Calculated properties

At the r2SCAN level, Zr6GeSb2 (P-62m) (ordering with P-62m symmetry, 42% of pairs unlike) shows a formation energy of -0.72 eV/atom. At the WC level, TaZr2TiN2 (Amm2) shows a calculated band-gap energy of 0.00 eV. According to rVV10, GeH3Cl (Cmc21) (+2% biaxial strain in the (001) plane, other dimensions held) has a calculated band-gap energy of 4.21 eV. According to WC, the zirconium oxide Zr3O (P6_322) has a DOS near EF (about ±0.2 eV) of 0.726 states/eV per atom. According to HSE06, alpha-NbO2 (6 GPa) (remark: without LO-TO splitting) has a top zone-centre optical mode of 859 1/cm. In experiments on unstrained Cu3AsS4 (enargite, Pmn21), the density is 4.5 g/cm³. According to r2SCAN, Cu3AsS4 (P-43m) (+3% uniaxial strain along [001]) has a density ρ of 4.467 g/cm3, an average nearest-neighbor distance ⟨dNN⟩ of 2.277 Å, a shortest S–X distance (X in the first shell) of 2.271 Å, a maximum first-shell S–neighbour separation r_max of 2.303 Å and an average transverse strain of -1.128 %. Experimentally, unstrained RbMnSb (P4/nmm) has an ordered moment of 4.22 μB (for Mn, at 9.9 K, by neutron diffraction). At the LDA level, the rubidium manganese antimonide RbMnSb (P4/nmm) (at the lattice parameters of RbMnBi) shows a largest local magnetic moment (spin contribution) of 3.700 Bohr magnetons. According to SevenNet-l3i5 (machine-learned potential), the Ag-Co-Ni-Ga compound AgCo4NiGa2 (R-3m) has a formation energy of 0.03 eV/atom. According to LAK, ZrSi4C5 (R3m) has a harmonic mean of the directional hole effective masses of 0.373 m_e. At the CAM-B3LYP level, the strontium molybdenum oxide Sr3MoO6 (C2/m) (20 GPa) shows an E_onset (α = 10 μm⁻¹) of 7.431 eV, an optical reflectance for 589 nm light of 9.749 %, a n at 589 nm of 1.908, an extinction coefficient at 589 nm of 0.000, a n at 193 nm of 2.231 and an extinction coefficient at 193 nm of 0.000. According to PET-OMat-S (machine-learned potential), the Ti-Pd-Ni compound TiPdNi4 (F-43m) (uniaxially strained by +2.4% along [001]) has a cell volume per atom of 12.4 A^3/atom. According to HSE06, Pb4SnS3Se2 (I4/mmm) (+1% uniaxial strain along [110]) has an average transverse strain of -0.092 %. At the rev-vdW-DF2 level, SNF3 (Pnma) shows an electron effective mass of 0.89 m_e. According to r2SCAN, BaBiCuTe3 (Cmcm) (on the lattice of BaYCuTe3) has an E_onset (α = 10 μm⁻¹) of 1.788 eV, an optical reflectance for 589 nm light of 44.86 %, a n at 589 nm of 4.763, an extinction coefficient at 589 nm of 1.157, a n at 193 nm of 1.199 and an extinction coefficient at 193 nm of 1.933. At the LDA level, the Ir-Pd compound IrPd3 (Pm-3m) (at the lattice parameters of IrRh3) (remark: doubtful) shows a DOS near EF (about ±0.2 eV) of 1.221 states/eV per atom and a mean Fermi velocity ⟨vF⟩ of 3.555 10⁵ m/s. According to LDA, Ag2MgSiSe4 (I-42m) has a cell volume per atom of 23.9 A^3/atom. According to r2SCAN, the Cr-Ni-Sn compound CrNi6Sn (P4/mmm) (uniaxially strained by +1% along [001]) has a magnetic moment of 0.27 μB per atom. According to optB88-vdW, the Ru-Ir-Co compound RuIrCo (P3m1) (8 GPa) has a DOS near EF (about ±0.2 eV) of 1.081 states/eV per atom, a degree of spin polarisation around EF of 3.65 % and a largest local magnetic moment (spin contribution) of 1.321 Bohr magnetons. At the SG4 level, PbSnIn2Au8Sb4 (Cmmm) shows a calculated band-gap energy of 0.00 eV. According to vdW-DF2, the Mn-Ir compound MnIr3 (Cmcm) has a magnetic moment of 0.00 μB per atom. According to PBEsol, the potassium mercury phosphide K4HgP2 (R-3m) (biaxial ε∥ = +0.5%, (11-20) plane) has a strain-induced change in total energy of 0.195 meV atom⁻¹ and a mean in-plane normal stress in the tension-positive convention of 0.200 GPa. At the r2SCAN level, Al5P2BiSb2 (R3m) shows a density ρ of 4.126 g/cm3, an average nearest-neighbor distance ⟨dNN⟩ of 2.514 Å, a unit cell dimension a of 4.189 Å, a c-axis lattice parameter of 51.59 Å and a mean radius of the first coordination shell around the aluminum site of 2.567 Å. Experimentally, unstrained MnAl (τ, P4/mmm) has an ordered moment of 1.94 μB (for Mn). At the PBEsol+SOC level, the Mn-Al compound MnAl (P4/mmm) (uniaxially strained by +3% along [110]) shows a DOS near EF (about ±0.2 eV) of 0.565 states/eV per atom, a largest local magnetic moment (spin contribution) of 2.248 Bohr magnetons and a maximum on-site orbital magnetic moment (absolute value) of 0.032 Bohr magnetons. At the HSE06 level, MgAgScSe3 (Cm) shows a calculated band-gap energy of 2.73 eV. At the HSE06 level, Pd2IrTi3Ge2Si (Amm2) shows a calculated band-gap energy of 0.00 eV. According to r2SCAN, HoTeH (P-6m2) (remark: not the ground state) has a cell volume per atom of 19.5 A^3/atom. At the BEEF-vdW level, AlInNSb (P3m1) shows an optical reflectance for 589 nm light of 26.19 %, a n at 589 nm of 3.066, an extinction coefficient at 589 nm of 0.290, a n at 193 nm of 1.405 and an extinction coefficient at 193 nm of 2.418. At the rev-vdW-DF2 level, IrSeF (P3m1) shows a bulk elastic modulus of 58 GPa. According to LDA, the zirconium tin telluride ZrSnTe4 (Imm2) (remark: doubtful: it includes the strain energy of another functional's geometry) has a formation energy of -0.53 eV/atom. According to SevenNet-0 (machine-learned potential), the Sr-Sc-Ag-Ga compound SrScAg2Ga2 (P-3m1) (uniaxially strained by +0.75% along [0001]) has a cell volume per atom of 23.1 A^3/atom. According to MACE-MPA-0 (machine-learned potential), SrHg2Ga2 (P4/nmm) has a Hill shear modulus of 8.37 GPa, an E_VRH of 23.39 GPa, an elastic stiffness constant C11 of 53.16 GPa, an elastic stiffness constant C12 of 24.28 GPa, an elastic stiffness constant C13 of 33.78 GPa and an elastic stiffness constant C33 of 57.62 GPa. At the r2SCAN level, AlHf4C2Se (P-6m2) (biaxial ε∥ = -0.75%, (0001) plane) shows a unit cell dimension a of 3.319 Å, a c-axis lattice parameter of 13.39 Å, a density ρ of 10.96 g/cm3, an average nearest-neighbor distance ⟨dNN⟩ of 2.418 Å, a shortest Se–X distance (X in the first shell) of 2.735 Å and a maximum first-shell Se–neighbour separation r_max of 2.735 Å.